DFT results

Formula  Symmetry  System  Method  Result  measured
NbAs2S2  R3m  -  DFT-PBEsol  logarithmically averaged phonon energy ħω_log 17.5 meV; λL (clean limit) 79 nm; coherence length ξ of the defect-free superconductor 60 nm; superconducting gap variation over the Fermi surface 135 %; λep⟨(ħω)²⟩ 393 meV²  -
full-Heusler LuPd2Sn  -  -  isotropic Eliashberg theory in PBEsol  isotropic Eliashberg Tc 2.3 K  superconducting temperature 3.05 K (by transport measurements)
lithium strontium orthosilicate (Li2SrSiO4)  P3_121  -  BEEF-vdW  magnetic moment per atom 0.00 μB per atom  -
CuScSeS  C2/m  -  DFT-HSE06  cell volume per atom 19.9 Å³ per atom  -
KCu3Te3  Pm-3n  -  r2SCAN+rVV10  highest zone-centre vibrational wavenumber excluding the longitudinal-optical (LO) shift 229 cm^-1; minimum optical vibrational frequency 37 cm^-1; frequency ω for in-phase motion of potassium and its periodic copies 50 cm^-1  -
Rb2PbSnH2  R3m  -  DFT-r2SCAN  magnetic moment per atom 0.00 μB per atom  -
ThBeSi  P6_3/mmc  -  r2SCAN+rVV10  ρ_calc 7.85 g cm⁻³; decomposition energy (negative if stable) 5 meV atom⁻¹; atomization energy per atom 5.70 eV per atom; density of states at the Fermi level 0.17 per eV per atom  -
KBiO2  Cm  -  DFT-r2SCAN  highest electromechanical coupling k² of a plate in the thickness-longitudinal mode 45.6 %; maximum longitudinal piezoelectric constant e33 4.49 C/m2  -
KNN (KNaNb2O6)  Cm  -  DFT-r2SCAN  decomposition energy (negative if stable) 12 meV atom⁻¹  -
Lu2InC  P6_3/mmc  -  DFT-PBEsol  ρ_calc 9.73 g cm⁻³; density of states at the Fermi level 0.56 per eV per atom  -
ScRh4Al6  P-6m2  -  DFT-r2SCAN  ΔHf -0.81 eV per atom  -
LiGeCl3  R-3  -  DFT-r2SCAN  ΔHf -1.32 eV per atom  -
RbInSi2S6  I4/mcm  -  DD-r2SCANH with spin-orbit coupling  DD-r2SCANH minimum direct gap minus fundamental gap 0.05 eV  -
Zn2SeCl2  I-4m2  -  r2SCAN+rVV10  hole effective mass in the heaviest direction 7.88 m_0; energy separation to the next band at the valence band maximum 0.00 eV; smallest splitting between the lowest and next conduction bands near the conduction band minimum 1.85 eV; minimum splitting between the top two valence bands near the VBM 0.00 eV; abs(Ec↑ − Ec↓) 0.00 eV; abs(Ev↑ − Ev↓) 0.00 eV  -
PtThSe  P4/nmm  -  DFT-r2SCAN  ρ_calc 11.94 g cm⁻³; decomposition energy (negative if stable) 33 meV atom⁻¹; atomization energy per atom 6.36 eV per atom; density of states at the Fermi level 0.35 per eV per atom  -
PtSn4-type IrSn4  -  -  DFT-r2SCAN  computed Eg 0.00 eV  IrSn4 (I41/acd): band gap 0 eV (a metal, no gap)
Th2C7  P-3m1  -  DFT-r2SCAN  ΔHf -0.05 eV per atom  -
Sr2BeF6  C2/c  temperature: 300  Boltzmann equation in PET-MAD, on a structure that the potential relaxed and DFT didn't  κC/(κP + κC) at 300 K (phonon BTE, ML potential) 19 %; 4ph share of the total scattering rate of heat-carrying phonons at 300 K (phonon BTE with an ML potential) 10 %; mean free path above which phonons carry half of the heat at 300 K (Boltzmann transport, machine-learned potential) 8.5 nm  -
NaCu3TiSe4  P-43m  -  the Wannier-Mott model (on r2SCAN's masses and permittivity)  a_exc (Wannier-Mott) 5.1 Å; exciton binding energy Eb (Wannier–Mott model) 0.229 eV  -
MgRh2Ga  Fm-3m  -  DFT-r2SCAN  ΔHf -0.73 eV per atom  -
delafossite CuScO2  R-3m  gap: HSE06, wavelength: 589, thickness: 500  r2SCAN+rVV10 with independent particles and HSE06's gap, at long wavelengths  zero-frequency IPA refractive index n(0) 2.20; independent-particle birefringence Δn in the long-wavelength limit 0.163  -
LiAu2In  Fm-3m  -  DFT-r2SCAN  width of the photon-energy interval showing hyperbolic behaviour 0.00 eV; chroma √(a*² + b*²) 6; lightness in CIE L*a*b* colour space 88; color coordinate a* 1; CIELAB b* -6; smallest eigenvalue of the plasma frequency tensor 8.16 eV  -
C14 HfAl2  -  -  DFT-r2SCAN  cell volume per atom 17.1 Å³ per atom  -
CuAl2-type iron distannide  -  -  DFT-r2SCAN  cell volume per atom 19.2 Å³ per atom  volume 18.97 Å³/atom (diffraction)